First-principles data

According to DFT (r2SCAN), orthorhombic MgZn2Te3 (magnesium zinc telluride) in Cmc2_1 (remark: without LO-TO splitting) has a maximum zone-center phonon frequency (no LO-TO splitting) of 279 cm-1. At the HSE06+D3 level, tetragonal OsO4 (osmium oxide) in I-42m (at 2 GPa) (remark: without LO-TO splitting) shows a maximum zone-center phonon frequency (no LO-TO splitting) of 1070 cm-1. According to DFT (PBEsol), hexagonal Rh3Sb (rhodium antimonide) in P6_3/mmc (remark: without LO-TO splitting) has a maximum zone-center phonon frequency (no LO-TO splitting) of 251 cm-1. According to SevenNet-0 (machine-learned potential), hexagonal Pd3Ni3GeSi2 in P-6 (remark: without LO-TO splitting) has a maximum zone-center phonon frequency (no LO-TO splitting) of 325 cm-1. According to hybrid DFT (HSE06), rock-salt GaN in Fm-3m (-3% biaxial strain in the (111) plane, other dimensions held) (remark: without LO-TO splitting) has a maximum zone-center phonon frequency (no LO-TO splitting) of 340 cm-1. Experimentally, unstrained GaN (F-43m) has a highest zone-centre phonon of 552 cm⁻¹. According to DFT (r2SCAN), beta1-Cu3Al in Fm-3m (+2% biaxial strain in the (111) plane, other dimensions held) (remark: without LO-TO splitting) has a maximum zone-center phonon frequency (no LO-TO splitting) of 295 cm-1. According to PET-OMat-S (machine-learned potential), cubic Li-Mo-Os-Al compound LiMoOsAl in F-43m (-1.2% biaxial strain in the (001) plane) (remark: without LO-TO splitting) has a maximum zone-center phonon frequency (no LO-TO splitting) of 472 cm-1. According to vdW-DF2, trigonal Ba-Sr-Bi compound Ba2SrBi2 in P-3m1 (remark: without LO-TO splitting) has a maximum zone-center phonon frequency (no LO-TO splitting) of 96 cm-1. According to DFT (r2SCAN), TiTa7 in P4/mmm (on the lattice of TiMo7) (remark: without LO-TO splitting) has a maximum zone-center phonon frequency (no LO-TO splitting) of 257 cm-1. At the PET-OMAD-S (machine-learned potential) level, CdHgZn2S4 in P-42m (remark: without LO-TO splitting) shows a maximum zone-center phonon frequency (no LO-TO splitting) of 302 cm-1. At the DFT (PBEsol) level, trigonal InGa2AlAs4 (indium gallium aluminum arsenide) in P3m1 (remark: without LO-TO splitting) shows a maximum zone-center phonon frequency (no LO-TO splitting) of 361 cm-1. According to PET-OMat-S (machine-learned potential), trigonal CaLaPd2As2 (calcium lanthanum palladium arsenide) in P-3m1 (+2.4% uniaxial strain along [11-20]) (remark: without LO-TO splitting) has a maximum zone-center phonon frequency (no LO-TO splitting) of 204 cm-1.